Task: estimate the DFT-r2SCAN result for B_Al in hexagonal intermetallic Zr₅AlSn₃ in P6₃/mcm (1/4 substitution).
Answer: substitution energy -0.34 eV

Task: estimate the DFT-HSE06 result for Sb_P (q = 0) (site 2 of 3) in orthorhombic ordered In₀.₅Al₀.₅P₀.₅Sb₀.₅ in Pmm2 (24-atom simulation cell, with respect to the elemental phases) (remark: doubtful: it includes the strain energy of another functional's geometry).
Answer: ΔE_f 0.61 eV

Task: estimate the r²SCAN+D3(BJ)-ATM result for S_Te (q = 0) (site 1 of 3) in monoclinic ordered InTe₀.₃₇₅Se₀.₅S₀.₁₂₅ in Pm (32-atom simulation cell, with respect to the elemental phases).
Answer: ΔE_f -0.56 eV

Task: estimate the DFT-HSE06 result for Rh3Te8 in R-3.
Answer: near-Fermi-level density of states (DOS, window half-width ≈ 0.4 eV) 0.265 states/eV per atom

Q: What does DFT-HSE06 give for N_S (next to 3 Cu and 1 Ge) in orthorhombic Cu₂GeS₃ in Imm2 (1/15 substitution)?
A: The substitution energy is 2.57 eV.

Task: estimate the mBEEF result for orthorhombic intermetallic AuSnBi₂ (100) in Pmmn (film 7.8 angstroms in thickness) (remark: doubtful).
Answer: near-Fermi-level density of states (DOS, window half-width ≈ 0.2 eV) 0.567 states/eV per atom

Task: estimate the DFT-HSE06 result for Te_Se in tetragonal LiAgGa₂Se₄ (lithium silver gallium selenide) in I4̄ (1/20 substitution).
Answer: calculated maximum bandgap in the neighbourhood of the Fermi energy 2.256 eV and calculated HOMO-LUMO gap 2.256 eV
When undoped Li0.5Ag0.5GaSe2 (alloy, I-42d) is measured, the band gap is 2.2 eV.

Q: What does DFT-PBEsol give for monoclinic FePTe (001) in P2₁/c (film 13.7 angstroms in thickness)?
A: The work function Φ is 4.69 eV.

Q: What does DFT-r2SCAN give for rhombohedral intermetallic CoNiCu₆ (112̄0) in R3m (film 3.7 angstroms in thickness)?
A: The net magnetization is 0.34 μ_B/atom.

Task: estimate the DFT-PBEsol result for Ti6CN2 in P42/mnm.
Answer: mean atomic volume 12.3 Å³ per atom

Q: What does MS0 give for CmCl3 in P63/m?
A: The enthalpy of formation is -2.29 eV atom⁻¹.

Q: What does DFT-r2SCAN give for cubic BaSrCaRuO₆ in F4̄3m (remark: not the ground state)?
A: The mean atomic volume is 14.2 Å³ per atom.

Q: What does MACE-MPA-0 (machine-learned potential) give for the (001) surface of GaNbO4 in P2/c (12.4 Å film)?
A: The surface energy per unit area is 0.98 J/m².

Q: What does DFT-PBEsol give for Ga_In in hexagonal intermetallic Sc₃Ru₂In₃ in P6̄2m (1/9 substitution)?
A: The near-Fermi-level density of states (DOS, window half-width ≈ 0.4 eV) is 0.692 states/eV per atom.

Task: estimate the HISS result for a neutral S-on-Te antisite (site 3 of 3) in Pb6STe5 in P-1 (24-atom cell).
Answer: calculated maximum bandgap in the neighbourhood of the Fermi energy 1.295 eV and calculated HOMO-LUMO gap 1.295 eV

Q: What does HSE12s give for the (100) surface of InP in P42/mnm (10.8 Å film)?
A: The VBM depth below vacuum is 5.70 eV.
As measured, InP (F-43m) has an ionisation energy of 5.65 eV ((100) face, cleaned and annealed surface, UV photoemission).

Task: estimate the DFT-PBEsol result for monoclinic intermetallic CaMg₁₁Pd in C2/m.
Answer: near-Fermi-level density of states (DOS, window half-width ≈ 0.4 eV) 0.490 states/eV per atom

Task: estimate the sX-LDA result for the (11-20) surface of SrPb2Te3 in P-3m1 (6.9 Å film).
Answer: VBM depth below vacuum 4.54 eV

Task: estimate the DFT-r2SCAN result for Zn substituting for Al (site 1 of 3) in Ga2Al3N5 in R3m (1 in 21) (remark: doubtful: the moment doesn't fit the electron count, so bands are partly filled on this k-mesh).
Answer: total magnetic moment per cell 0.571 Bohr magnetons and maximum site-projected spin moment 0.142 Bohr magnetons

Task: estimate the DFT-HSE06 result for the (11-20) surface of Hg3Zn2Te5 in R3m (4.5 Å film).
Answer: mean NN distance 2.657 Å, z_max − z_min of the slab's atomic positions 2.923 Å and closest atom–atom distance 2.581 Å

Task: estimate the rMS-RPBEl result for a thin (010)-oriented layer of CaY₂Te₃ (calcium yttrium telluride) (~9 Å thick, outermost Ca replaced by Sr).
Answer: near-Fermi-level density of states (DOS, window half-width ≈ 0.2 eV) 0.442 states/eV per atom

Task: estimate the rev-vdW-DF2 result for Bi_Sn in tetragonal intermetallic SrMgAlSn₂ in I4̄m2 (1/10 substitution) (remark: doubtful: it includes the strain energy of another functional's geometry).
Answer: substitution energy -0.03 eV

Task: estimate the r²SCAN+D3(BJ)+SOC result for the (11-20) surface of BaTiF6 in R-3m (11.1 Å film) (remark: doubtful: it includes the strain energy of another functional's geometry).
Answer: surface energy per unit area 0.37 J/m²

Task: estimate the DFT-HSE06 result for a thin (001)-oriented layer of intermetallic MoCoNi₂ (~8 Å thick ({0001} of the parent hexagonal lattice)).
Answer: near-Fermi-level density of states (DOS, window half-width ≈ 0.2 eV) 0.562 states/eV per atom